Ba$_4$TlCdSn$_2$ (#166), constrained to the Ba$_4$HgCdSn$_2$ lattice by DFT-PBE (remark: without LO-TO splitting) → highest optical phonon frequency at Γ 90 1/cm
InGaAlSb$_3$ (#156) by DFT-PBE (remark: without LO-TO splitting) → highest optical phonon frequency at Γ 305 1/cm
B2 MgY (Pm-3m) by DFT-PBEsol (remark: without LO-TO splitting) → highest optical phonon frequency at Γ 229 1/cm
MoTe$_4$Br, 2D sheet, in-plane uniaxial ε = +1%, ⊥ shortest lattice translation by DFT-r2SCAN (remark: without LO-TO splitting) → highest optical phonon frequency at Γ 280 1/cm
NaSnP (#186) by DFT-r2SCAN (remark: without LO-TO splitting) → highest optical phonon frequency at Γ 324 1/cm
β-Si$_3$N$_4$ by r2SCAN+D4 (remark: without LO-TO splitting) → highest optical phonon frequency at Γ 1076 1/cm [observed: highest zone-centre phonon 1045 cm⁻¹ (beta, ceramic, 300 K, micro-Raman)]
ordered Cd$_{0.5}$Zn$_{0.5}$Se (#156) by DFT-PBEsol (remark: without LO-TO splitting) → highest optical phonon frequency at Γ 210 1/cm
fluorite-type NiSi$_2$, +2.4% [001] uniaxial strain by GFN1-xTB (tight binding) (remark: without LO-TO splitting) → highest optical phonon frequency at Γ 203 1/cm
ThB$_2$C (#166) by DFT-r2SCAN (remark: without LO-TO splitting) → highest optical phonon frequency at Γ 1314 1/cm
ScYN$_2$ (#156) by DFT-PBE (remark: without LO-TO splitting) → highest optical phonon frequency at Γ 532 1/cm
MgHgSeTe (R3m), -1.5% uniaxial strain along [1-100] by DFT-PBEsol (remark: without LO-TO splitting) → highest optical phonon frequency at Γ 252 1/cm
zincblende MgTe by DFT-PBEsol (remark: without LO-TO splitting) → highest optical phonon frequency at Γ 239 1/cm [observed: MgTe (phase not stated): zone-centre TO phonon 235 cm⁻¹ (300 K, Raman spectroscopy)]
ThO2 (Pnma) by DFT-r2SCAN (remark: without LO-TO splitting) → highest optical phonon frequency at Γ 602 1/cm [observed: ThO2 (Fm-3m): highest zone-centre phonon 466 cm⁻¹ (by Raman spectroscopy, on a single crystal)]
rhombohedral CsGeCl$_3$, +1.5% biaxial strain parallel to (0001), zero out-of-plane strain by DFT-PBE (remark: without LO-TO splitting) → highest optical phonon frequency at Γ 235 1/cm [observed: unstrained CsGeCl3 (R3m): highest zone-centre phonon 237 cm⁻¹ (powder, unpolarised Raman)]
MgGeN2 (R3m) by DFT-PBEsol (remark: without LO-TO splitting) → highest optical phonon frequency at Γ 820 1/cm
GeSb$_2$S$_4$ (#119) by DFT (LDA) (remark: without LO-TO splitting) → highest optical phonon frequency at Γ 225 1/cm